| compound | space group | system | theory | remark | result | experiment |
|---|---|---|---|---|---|---|
| TiWS3Se | P3m1 | with the lattice vectors of WZrS3Se | DFT (PBE) | - | density of states within about 0.2 eV of the Fermi level 0.345 states/eV per atom | - |
| Ga2BiN3 | Imm2 | - | MACE-MPA-0+D3(BJ) (machine-learned potential) | - | formation energy -0.14 eV per atom | - |
| V2F | Fmmm | - | PET-MAD-S 1.6 (machine-learned potential) | - | formation energy -1.16 eV per atom | - |
| Be2HgCdS4 | P3m1 | - | PET-OMat-S (machine-learned potential) | - | bulk modulus 63 GPa | - |
| ZnTiBr6 | R-3 | - | DFT (PBEsol) | - | theoretical band gap 1.04 eV | - |
| AlGa2ScO6 | P4/mmm | pressure: 6 GPa | DFT (PBEsol) | - | change in volume -4.300 % | - |
| Hg4S3Te | Cm | - | DFT (PBE) | without LO-TO splitting | highest zone-center phonon 245 cm⁻¹ | - |
| ScAl3C3 | P63/mmc | +1% uniaxial strain along [0001] | WC | doubtful: the gap is so narrow that the bands may be crossed or inverted | theoretical smallest direct gap 1.393 eV | - |
| rock-salt SrTe | Fm-3m | -1% uniaxial strain parallel to [111] | PBE0@PBE | - | theoretical smallest direct gap 3.997 eV | unstrained SrTe (Fm-3m): smallest direct gap = 3.6 eV (optical spectroscopy) |
| Ta2Zr | I4/mmm | [001] axis strained by +3%, remaining dimensions unchanged | DFT (PBEsol) | - | lowest optical phonon at the zone centre (negative if imaginary) 131.8 cm⁻¹ | - |
| cubic HfPbO3 | - | pressure: 4 GPa | DFT (PBEsol) | - | electron effective mass 0.26 electron masses | - |
| alpha-BeCl2 | - | (100)-plane biaxial strain: -1% | r²SCAN+D3(BJ) | - | hole mass (harmonic mean over directions) 2.914 m_e; energy relative to the unstrained cell 0.669 meV/atom; mean in-plane stress, positive in tension -0.494 GPa | - |
| B2 CoTi | Pm-3m | -0.75% uniaxial strain parallel to [111] | DFT-LDA | doubtful | density of states within about 0.2 eV of the Fermi level 1.297 states/eV per atom; mean Fermi velocity 3.391 10⁵ m/s; energy relative to the unstrained cell 0.356 meV/atom; uniaxial stress, positive in tension -1.296 GPa | - |
| Sn2MoZrS4Se4 | P3m1 | - | DFT-LDA | - | density of states within about 0.4 eV of the Fermi level 0.408 states/eV per atom | - |
| CuPdCo | P-3m1 | (0001)-plane biaxial strain: +1.5% | WC | - | density of states within about 0.2 eV of the Fermi level 0.956 states/eV per atom; spin polarisation near the Fermi level -65.61 %; largest spin moment on one atom 1.761 μB | - |
| Mo4S7Se | Cm | [010] axis strained by +1.5%, remaining dimensions unchanged | GFN1-xTB (tight binding) | doubtful: it relaxed to a cell whose proportions differ from the given one's by over 8% | energy relative to the unstrained cell 1.808 meV/atom; uniaxial stress, positive in tension 2.077 GPa | - |